B3PW91 gives enargite-type copper selenophosphate a computed widest gap near the Fermi level of 1.365 eV and a computed gap between filled and empty levels of 1.365 eV. Experimentally, it has a band gap of 1.4 eV (powder, 295 K, diffuse reflectance).
HSEsol predicts that the neutral sulfur vacancy in a sheet of Hf$_3$S$_3$Se$_2$Te (36-atom simulation cell) has a computed widest gap near the Fermi level of 1.245 eV and a largest spin moment on one atom of 0.000 μB.
hybrid DFT (HSE06) gives Ga$_3$P$_2$As (space group No. 156) a computed widest gap near the Fermi level of 1.740 eV and a computed gap between filled and empty levels of 1.740 eV.
r2SCAN50 predicts that the neutral calcium vacancy in calcium hexafluorozirconate (space group No. 67) (32-atom simulation cell) (remark: doubtful) has a computed widest gap near the Fermi level of 6.429 eV.